Calculated properties

formula & space group & method & calculated bandgap energy [eV] & experiment \\
\hline
CdMoO6P & #14 & HSE06 & 2.78 & - \\
Ca2Cu2HfS5 & C2/m & PBE0 & 1.79 & - \\
indium tantalum oxide In3TaO7 & #2 & HSE06 & 3.21 & - \\
CrF3 & R-3c & PBE0 & 6.02 & - \\
MgZn3O4 & Cm & B3LYP & 3.35 & MgZn3O4 (alloy, P63mc): band gap = 3.83 eV (film, optical absorption) \\
layered perovskite Ti2Ca3O7 & - & r2SCANh & 3.77 & band gap = 3.94 eV (single crystal, 300 K, optical absorption) \\
rutile SnO2 & #136 & evGW0 & 3.53 & band gap = 3.6 eV (tetragonal) \\
ilmenite NbLiO3 & - & HSE06 & 5.61 & NbLiO3 (phase not stated): band gap = 4.19 eV (6 K, indirect, optical absorption) \\